Computed values

Compound  Space group  System  Method  Calculated band gap [eV]  experimental value
hexagonal BaBr₂  P6̄2m, no. 189  -1.5% uniaxial strain along [1-100]  GGA-PBEsol  3.69  -
ordered MgTe₀.₅Se₀.₅  P4/mmm, no. 123  1 + 1 superlattice  HSE06  1.41  -
AlBN₂  Pmn2₁, no. 31  -0.5% biaxial strain in the (001) plane  GGA-PBEsol  4.02  -
ordered Na₀.₅Li₀.₅TaS₂  P3̄m1, no. 164  -  HSE06  1.10  -
Mo2Ag2Cu  I4mm  at 4 GPa  GGA-PBEsol  0.00  -
Mg₂ZnO₃  Immm, no. 71  -  DD-RSH-CAM  6.44  -
MgZn₂Se₃  P31m, no. 157  -  MN12-SX  2.66  -
Al4TeSeS2  R3m  at 4 GPa  HSE06+D3(BJ)  0.62  -
TiRuGe  P6̄2m, no. 189  -  HSE06  0.00  -
NiSi  Pmmn, no. 59  -  LDA  0.00  NiSi (Pnma): band gap = 0 eV (a metal, no gap)
defect chalcopyrite ZnGa₂Se₄  -  -  HSE06  2.53  band gap = 2.2 eV (defect chalcopyrite, 298 K, approximate)
HgBe₃Se₄  P4̄3m, no. 215  -  DD-r²SCANH+SOC  2.81  -
ordered Sn₀.₄Si₀.₄Ge₀.₂  R3m, no. 160  -2.4% uniaxial strain along [0001], other dimensions held  optB88-vdW  0.00  -
Zn5S3Se2  Cm  -  GGA-PBEsol  1.62  -
GeTe  I4/m, no. 87  -  HSE06  0.65  GeTe (amorphous): optical gap = 0.7 eV (298 K, Tauc extrapolation, optical absorption)
NbTiSi₄  C2/m, no. 12  -  HISS  0.00  -